Crystal  Symmetry  Case  experimental value  Method  Remark  Result
MgLa2CoAu  P4/mmm  -  -  DFT (r2SCAN)  -  calculated bandgap 0.0 eV
LiCrS2  C2/m  -  LiCrS2 (P-3m1): volume = 15.57 Å³/atom (diffraction)  DFT (PBEsol)  -  average volume per atom 15 Å3/atom
HfTiBr6  P-31m  +3% biaxial strain in the (11-20) plane  -  rev-vdW-DF2  -  average volume per atom 30 Å3/atom
monoclinic ScCrW4  Cm, #8  at 3 GPa  -  DFT (PBEsol)  -  average volume per atom 15 Å3/atom
Hf2SiGeO8  I-4m2  -  -  DSH  -  calculated bandgap 8.2 eV
trigonal MoNbSe2Te2  P3m1, #156  -  -  BEEF-vdW  -  N(E) within ~0.2 eV of EF 0.603 states/eV per atom
monoclinic Sc6Sb4SeS  C2, #5  -  -  DFT (PBEsol)  -  average volume per atom 22 Å3/atom
cubic SiF4  I-43m, #217  -  -  rVV10  -  bulk modulus 12 GPa
K2NiF4-type Ba2ZrO4  -  +3% uniaxial strain along [001], other dimensions held  -  WC  -  calculated Eg (direct) 3.288 eV
trigonal CoNi4Al5  P3m1, #156  -  -  MS1  -  magnetic moment per atom 0.2 μB per atom
monoclinic SrCaO4  C2/m, #12  -  -  MACE-MPA-0 (machine-learned potential)  doubtful: it relaxed to a cell whose proportions differ from the given one's by over 8%  bulk modulus 89 GPa
tetragonal MnPd5Si  P4/mmm, #123  +2.4% biaxial strain in the (001) plane  -  DFT (PBEsol)  -  average volume per atom 15 Å3/atom
orthorhombic NbCoGe  Pnma, #62  +0.75% uniaxial strain along [001]  -  DFT (r2SCAN)  -  lattice parameter a 6.304 Å; lattice constant b 3.715 Å; cell parameter along the c axis 7.151 Å; crystal density 8.903 g cm⁻³; avg. NN distance rNN 2.441 Å; minimum distance from Co to its nearest neighbors 2.335 Å
orthorhombic MoTlO4  Cmmm, #65  -  -  MACE-MPA-0 (machine-learned potential)  -  bulk modulus 161 GPa
trigonal VPt3Se4Te4  P3m1, #156  spins ferromagnetic  -  v2-sregTM  -  N(E) within ~0.4 eV of EF 0.421 states/eV per atom; near-EF spin polarization 39.03 %; maximum atom-resolved spin moment 1.582 Bohr magnetons
BaAgPO4  P-42c  -  -  LAK  -  enthalpy of formation -2.4 eV per atom
Ge7Si  P-43m  -  -  GFN1-xTB (tight binding)  -  average volume per atom 24 Å3/atom
Sc4C3  I-43d  +1.5% biaxial strain in the (001) plane  -  DFT (r2SCAN)  -  elastic strain energy 4.049 meV/atom; mean in-plane stress σ∥ (positive = tensile) 3.119 GPa
tetragonal Al5PtNi2  I4/mmm, #139  -  -  DFT (r2SCAN)  -  N(E) within ~0.2 eV of EF 0.233 states/eV per atom; shear modulus (VRH average) 69.85 GPa; Young's modulus E in the Hill approximation 183.0 GPa; stiffness matrix element C11 251.5 GPa; stiffness matrix element C12 102.0 GPa; stiffness matrix element C13 135.1 GPa
TiW4Se10  P-3m1  -  -  hybrid DFT (HSE06)  -  N(E) within ~0.4 eV of EF 0.310 states/eV per atom
tetragonal CuTa2O6  P-421m, #113  -  -  hybrid DFT (HSE06)  -  magnetic moment per atom 0.1 μB per atom
rhombohedral Ta5V2  R-3m, #166  -  -  hybrid DFT (HSE06)  -  calculated bandgap 0.0 eV
tetragonal Ti4NiRh  P4/mmm, #123  -3% biaxial strain in the (001) plane  -  r2SCAN-L  doubtful: the average over energy may be far from the value at the Fermi level itself, and can even change the other way  N(E) within ~0.2 eV of EF 0.708 states/eV per atom
Fe4MnCoPt4Ni2  P4mm  -  -  hybrid DFT (HSE06)  doubtful: the cell isn't fully relaxed  magnetic moment per atom 1.9 μB per atom